At the rVV10 level, a sheet of PbSn3O4 (remark: doubtful) shows an EA of 2.94 eV.
At the DFT-LDA level, Al2PAs (space group P3m1) shows a volume of 21.3 Å³/atom.
At the PBE+D3(BJ) level, trigonal TaWS3Te (space group P3m1, No. 156) shows a density ρ of 8.322 g/cm³, an average nearest-neighbor distance ⟨dNN⟩ of 2.491 Å, a cell parameter a of 3.314 Å, a lattice constant c of 12.35 Å and an average distance from the W site to its 3 nearest neighbors of 2.410 Å.
At the PET-MAD-S 1.6 (machine-learned potential) level, monoclinic Sn2Ge3Si3 (space group Cm, No. 8) shows a bulk modulus K of 63 GPa.
At the PET-MAD-S 1.6 (machine-learned potential) level, orthorhombic Cs4ClBr3 (space group Cmmm, No. 65) (remark: without LO-TO splitting) shows an ω_max(Γ) of 114 cm-1.
As measured, Bi2O3 (P-421c) at ambient pressure has a volume of 16.88 Å³/atom (diffraction). At the DFT-LDA level, trigonal Bi2O3 (space group P-3m1, No. 164) (under 3 GPa pressure) shows a volume of 14.7 Å³/atom.
At the DFT (PBE) level, tetragonal NaLiTe (space group P4/nmm, No. 129) (remark: without LO-TO splitting) shows an ω_max(Γ) of 352 cm-1.
According to rev-vdW-DF2, orthorhombic MoReS3Se (space group Pmm2, No. 25) (-1.6% (010) biaxial strain) has a density of states N(E) averaged over approximately EF ± 0.4 eV of 0.400 states/eV per atom, a strain energy of 5.565 meV/atom and a mean in-plane stress (negative in compression) of -3.091 GPa.
According to DFT (PBEsol), tetragonal AuPd3 (space group I4/mmm, No. 139) has a density of states N(E) averaged over approximately EF ± 0.2 eV of 1.450 states/eV per atom and a mean carrier speed at the Fermi energy of 2.516 10⁵ m/s.
At the r2SCAN meta-GGA level, monoclinic Sn5Ge4Si (space group Cm, No. 8) (+2% [010] uniaxial strain) shows a longest Sn–X distance (X = first-shell neighbor) of 2.835 Å and a mean lateral strain ε_lat of -0.439 %.
According to PET-OMat-S+D3(BJ) (machine-learned potential), monoclinic Sc6Se2Te7 (space group C2/m, No. 12) has a volume of 27.7 Å³/atom.
According to MACE-MPA-0 (machine-learned potential), Sc4Y2O9 (space group R3) has a volume of 12.3 Å³/atom.
According to DFT (PBEsol), Hg2Cd2S3Se (space group P3m1) (on the lattice of Hg2Zn2S3Se) has an average nearest-neighbor distance ⟨dNN⟩ of 2.445 Å and an average distance from the Cd site to its 4 nearest neighbors of 2.449 Å.
At the PBE+D3(BJ) level, tetragonal Al2NP (space group P-4m2, No. 115) shows a density of states N(E) averaged over approximately EF ± 0.2 eV of 0.092 states/eV per atom, a Voigt–Reuss–Hill shear modulus of 64.19 GPa, an E_VRH of 163.9 GPa, a second-order elastic constant C11 of 206.1 GPa, a second-order elastic constant C12 of 65.61 GPa and a second-order elastic constant C13 of 99.02 GPa.
At the DFT (PBE) level, a sheet of BiSbTe3 (in-plane strain: +6%, biaxial) shows a VBM depth below vacuum of 5.50 eV.
According to rev-vdW-DF2, Mn5Co3Pt2 (space group P4/mmm) has a density of states N(E) averaged over approximately EF ± 0.2 eV of 0.859 states/eV per atom, a spin polarization around the Fermi energy of 55.28 % and a largest on-site spin moment of 3.691 Bohr magnetons.